According to DFT-r2SCAN, Na6LiAl3Ge2O12 (Pc) has a shear modulus μ of 36 GPa and a Young's modulus (Y) of 93 GPa.
At the DFT-r2SCAN level, Ti6N7 (titanium nitride) (P-3m1) shows a formation energy of -1.71 eV atom⁻¹.
At the DFT-r2SCAN level, the (211) surface plane of TiAl7 intermetallic (Fm-3m) shows a surface energy per unit area of 1.11 J m⁻².
At the DFT-r2SCAN level, BeAl7Ta16O48 (beryllium aluminum tantalum oxide) (Amm2) shows a theoretical density of 8.33 g/cm³, a signed distance to the hull of all other phases (positive above) of 48 meV atom⁻¹ and an atomization energy per atom of 7.11 eV atom⁻¹.
At the DFT-r2SCAN level, CdIn3GeN5 (C222_1) shows a signed distance to the hull of all other phases (positive above) of 35 meV atom⁻¹ and an atomization energy per atom of 3.68 eV atom⁻¹.
At the DFT-r2SCAN level, the neutral copper vacancy in sulvanite-type Cu3VTe4 (Cu-rich) shows an E_form of 0.83 eV.
According to DFT-r2SCAN, HfNi2Pt intermetallic (Cmcm) has a theoretical density of 14.74 g/cm³, a signed distance to the hull of all other phases (positive above) of -17 meV atom⁻¹, an atomization energy per atom of 6.09 eV atom⁻¹ and a DOS at E_F of 0.23 per eV per atom.
At the DFT-r2SCAN level, Gd2VO2Se2(001) (C2/m) shows a surface energy per unit area of 0.63 J m⁻².
At the DFT-r2SCAN level, IrGe (iridium germanide) (Pnma) shows a cell volume per atom of 15.6 Å^3/atom. When it is measured, the volume is 15.37 Å³/atom (diffraction).
At the DFT-r2SCAN level, SrZrN2 (strontium zirconium nitride) (P6_3/mmc) shows a shear modulus μ of 110 GPa and a Young's modulus (Y) of 269 GPa.
At the DFT-r2SCAN level, the (105) surface of Zr2N (I41/amd) shows an E_vac − E_F of 2.82 eV.
According to DFT-r2SCAN, L12 YAl3(210) has a surface energy per unit area of 1.17 J m⁻².